LaFe2Si in #166 | DFT (PBEsol) | volume 18 Å³/atom
RuTlF6 in R-3m | SevenNet-0 (machine-learned potential) | volume 17 Å³/atom
Pb8Sn2SeS5Te4 in Amm2 | MACE-MPA-0 (machine-learned potential) | volume 31 Å³/atom
Cu3Al in #71 | PET-OMat-S (machine-learned potential) | volume 12 Å³/atom
ZrVO4F in #12 | MACE-MPA-0 (machine-learned potential) | volume 14 Å³/atom
K2HOBr in #11 | WC | volume 22 Å³/atom
CdAl4SbAsP2Se in #6 | HSE06 hybrid DFT | volume 24 Å³/atom
Sr2Ir in #225 | r2SCAN meta-GGA | volume 31 Å³/atom
Fe3RuZn12 in #38 | r2SCAN meta-GGA (remark: not the ground state; doubtful) | volume 13 Å³/atom
TiTaNb3C4 in Cm | DFT (PBEsol) | volume 12 Å³/atom
Sn in #96 | MACE-MPA-0 (machine-learned potential) | volume 32 Å³/atom [observed: Sn (I41/amd): volume 27.05 Å³/atom (diffraction)]
CuAg3Cd2I8 in C2 | r2SCAN meta-GGA | volume 37 Å³/atom
TlAgAlF5 in #44 | r2SCAN+rVV10 | volume 16 Å³/atom
CsTlTaCl6 in #156 | MS1 | volume 32 Å³/atom
ordered ZrRhIn0.25Ga0.75 in #44 | r2SCAN meta-GGA | volume 17 Å³/atom
RbLiBr2 in P4/nmm | HSE06 hybrid DFT | volume 31 Å³/atom [observed: RbLiBr2 (Cmcm): volume 31.56 Å³/atom (diffraction)]
CaZrO3 in #161 | r2SCAN meta-GGA | volume 13 Å³/atom [observed: CaZrO3 (Pm-3m): volume 12.99 Å³/atom (diffraction)]
ordered RbAl0.5Ga0.5Se1.5S0.5 in #1 | LAK | volume 32 Å³/atom
TiGa3O6 in #146 | r2SCAN meta-GGA | volume 10 Å³/atom
Ba2Pt2Ga2SnPbGe2 in C2 | optB88-vdW | volume 25 Å³/atom
Sc5Sb4S in #139 | PET-OMAD-S (machine-learned potential) | volume 23 Å³/atom
Ag4Cu3Pd3 in #65 | r2SCAN meta-GGA | volume 15 Å³/atom
Ni4Cu in #87 | DFT (PBEsol) | volume 11 Å³/atom
MgSc3In in #63 | r2SCAN meta-GGA | volume 23 Å³/atom
TiCoCu2 in #69 | DFT (PBEsol) | volume 12 Å³/atom
Ta2AuAl in #139 | DFT (PBEsol) | volume 17 Å³/atom
NaLi2Ca6N3Se3 in #12 | r2SCAN meta-GGA | volume 19 Å³/atom
ordered In0.125Ga0.375Al0.5Sb0.875As0.125 in #1 | r2SCAN meta-GGA | volume 29 Å³/atom
Ti2Co in #140 | PET-MAD-S 1.6 (machine-learned potential) | volume 15 Å³/atom [observed: Ti2Co (Fd-3m): volume 12.70 Å³/atom (diffraction)]
TiMnSb in #129 | DFT (PBEsol) | volume 17 Å³/atom
Sc6IrAs2 in #189 | DFT (PBEsol) | volume 20 Å³/atom
TiPdNiSn in F-43m | r2SCAN meta-GGA | volume 15 Å³/atom